Compound; Symmetry; Case; Method; Remark; Result; experimental value
ideal beta-cristobalite germanium dioxide; Fd-3m; -; DFT-LDA; doubtful; cell volume per atom 21.0 Å³ per atom; GeO2 (P42/mnm): volume = 9.23 Å³/atom (diffraction)
HfWO4; Pmn2_1; (001) plane strained biaxially by -1.2%; DFT (PBE); -; "length of lattice vector a 2.999 Å; cell length b 9.701 Å; unit cell dimension c 4.986 Å; mass per unit volume 9.762 g/cm³; ⟨dNN⟩ 2.016 Å; smallest first-neighbour distance of hafnium 2.043 Å"; -
LaAg2Al3; P6/mmm; -; MACE-MPA-0 (machine-learned potential); -; frequency of the lowest Γ-point optical mode (negative values denote imaginary frequencies) 79.44 cm-1; -
YSc2AlN4; Cm; (100) plane strained biaxially by -0.75%; r2SCAN meta-GGA; -; "longest Al bond length in the first coordination shell 2.157 Å; relative change in the (100) interplanar spacing 0.294 %"; -
AuNiSn2; P-31m; -; DFT (PBEsol); -; ΔHf -0.20 eV per atom; -
PbSiCO; P3m1; -; DFT (PBEsol); -; electronic density of states near the Fermi level (within about 0.2 eV) 0.451 states/eV per atom; -
Li2Mn6HgO12; P-3; -; r2SCAN meta-GGA; -; net magnetization 0.99 μB/atom; -
BaSrRu2O6; Imm2; (001) plane strained biaxially by -0.8%; DFT (PBE); -; "electronic density of states near the Fermi level (within about 0.2 eV) 0.388 states/eV per atom; electron spin polarization in an energy window around EF -39.44 %; largest local magnetic moment (spin contribution) 1.326 μB; E_strain 1.604 meV/atom; mean in-plane normal stress in the tension-positive convention -2.269 GPa"; -
CaCuP; P6_3/mmc; (0001) plane strained biaxially by -1.5%; PET-MAD-S 1.6 (machine-learned potential); -; cell volume per atom 17.9 Å³ per atom; -
IrPtAl2; P4/mmm; (001) plane strained biaxially by +1%; DFT (PBE); -; relative change in the (001) interplanar spacing -1.446 %; -
SrLaCuO4; I4mm; -; r²SCAN+D3(BJ); -; theoretical energy band gap 0.00 eV; -
MnSeO4; Ama2; -; r²SCAN+rVV10; doubtful: it includes the strain energy of another functional's geometry; energy per atom referenced to the Pnma structure 85.87 meV/atom; -
zinc blende ZnS; -; -; DFT (PBE); -; εs 9.4; static permittivity = 8.9 (300 K, oscillator fit to infrared reflectivity)
γ-titanium aluminide; P4/mmm; -; SevenNet-0 (machine-learned potential); -; cell volume per atom 16.2 Å³ per atom; -
Ga7PAs6; R3m; -; DFT (PBE); -; "length of lattice vector a 4.039 Å; unit cell dimension c 69.22 Å; mass per unit volume 4.934 g/cm³; ⟨dNN⟩ 2.463 Å"; -
ordered GaSe0.5S0.5; -; two-dimensional crystal; DFT (PBEsol); -; ionization potential (IP) 6.02 eV; -